Measurements on TeO2 (Pbca) find a volume of 15.36 Å³/atom (diffraction). With r²SCAN+D4, we obtain for β-TeO2 in Pbca a volume per atom of 15 Å³ per atom.

With r2SCAN, we obtain for VWSi2 in P1, no. 1 a volume per atom of 13 Å³ per atom.

Calculations on ZrNb2O7 in P21/c with r²SCAN+rVV10 yield a volume per atom of 12 Å³ per atom.

With r²SCAN+rVV10, we obtain for LaAlSiS5 in Fmmm, no. 69 a volume per atom of 28 Å³ per atom.

Calculations on Ni2Al2O5 in P21/m, no. 11 with r²SCAN+U yield a volume per atom of 9 Å³ per atom.

With r²SCAN+rVV10, we obtain for ordered GaAs0.8P0.2 in I-4, no. 82 a volume per atom of 22 Å³ per atom.

Calculations on Tc7Al in P-6m2, no. 187 (no spin) with r2SCAN yield a volume per atom of 14 Å³ per atom.

With r2SCAN, we obtain for Ni2SiS4 in Fd-3m, no. 227 a volume per atom of 16 Å³ per atom.

Calculations on BaZrO2 in P3m1, no. 156 with r2SCAN yield a volume per atom of 17 Å³ per atom.

With r2SCAN, we obtain for TiCr2Ir3 in P2/c a volume per atom of 14 Å³ per atom.

With r2SCAN, we obtain for Ca2CuSe3 in P63/mcm a volume per atom of 23 Å³ per atom.

Experiment gives TaNi2 (I4/mmm) a volume of 13.11 Å³/atom (diffraction). With r2SCAN, we obtain for TaNi2 in I4/mmm a volume per atom of 13 Å³ per atom.

In experiments on CuSe (P63/mmc), the volume is 19.31 Å³/atom (diffraction). Calculations on CuSe (copper monoselenide) in P63mc, no. 186 (no spin) with r²SCAN+rVV10 yield a volume per atom of 20 Å³ per atom.

With r2SCAN, we obtain for Ta3Mo2C4 in P-3m1 a volume per atom of 12 Å³ per atom.

Calculations on PtSi2As4 in P2/m with r²SCAN+rVV10 yield a volume per atom of 21 Å³ per atom.

Calculations on BiPtAlSe4 in P21/m, no. 11 with r²SCAN+rVV10 yield a volume per atom of 25 Å³ per atom.